Sc2CBr in P6_3/mmc was studied in r2SCAN, where its V/N equals 17.0 Å3/atom.
ordered Hf0.8Zr0.2N in I4/m was studied in r2SCAN, where its V/N equals 11.7 Å3/atom.
AgIn2O4 in Fd-3m was studied in r2SCAN, where its V/N equals 14.0 Å3/atom.
Within r2SCAN, CoSi3P3 in Cm is found to have a V/N of 15.6 Å3/atom.
Within HSE06, HgScO2 in C2/m is found to have a V/N of 16.3 Å3/atom.
Pd15Te4 in I-43d was studied in r2SCAN, where its V/N equals 16.6 Å3/atom.
V7S13 in P-3 was studied in r2SCAN, where its V/N equals 18.1 Å3/atom.
Within r2SCANh, PdIn7V7O28(SO4) in P1 is found to have a V/N of 13.4 Å3/atom.
Within r2SCAN, KSr2Hf2TiON5 in P4/nmm is found to have a V/N of 16.1 Å3/atom.
Rb2Ge2Se5 in I-42m was studied in r2SCAN+rVV10, where its V/N equals 34.0 Å3/atom.
Within r2SCAN+rVV10, Mg2SnS4 in P4_122 is found to have a V/N of 21.3 Å3/atom.
CuZn36Se36 in P3m1 was studied in r2SCAN, where its V/N equals 22.6 Å3/atom.
Within r2SCAN+U, SrLaAlVO6 in I-4m2 is found to have a V/N of 11.2 Å3/atom.
Within r2SCAN, TiRh3Al2 in Immm is found to have a V/N of 13.8 Å3/atom.
NaPd3O4 in Pmmm was studied in r2SCAN, where its V/N equals 11.8 Å3/atom.
Within r2SCAN, CsAsSe2 in P2_1/c is found to have a V/N of 34.5 Å3/atom. As measured, CsAsSe2 (Pbca) has a volume of 34.04 Å³/atom (diffraction).
Within r2SCAN, Al2TeS4 in I4/m is found to have a V/N of 23.9 Å3/atom.
Within HSE06, Na2LiGe3SeS5 in P-1 is found to have a V/N of 24.4 Å3/atom.
Tb2TeS2 in Immm was studied in r2SCAN, where its V/N equals 30.6 Å3/atom.
Ba2Zr2Al7Pb in P-3m1 was studied in r2SCAN, where its V/N equals 27.0 Å3/atom.
Within r2SCAN, Rb2SnF4 in Pnma is found to have a V/N of 20.2 Å3/atom.
Pd6B in C2/c was studied in r2SCAN, where its V/N equals 14.0 Å3/atom.
Bi12IrTa2ReO28 in P1 was studied in HSE06, where its V/N equals 14.9 Å3/atom.
divanadium pentoxide in P4_1 was studied in r2SCAN+U, where its V/N equals 14.2 Å3/atom. In the lab, V2O5 (Pmmn) shows a volume of 12.91 Å³/atom (diffraction).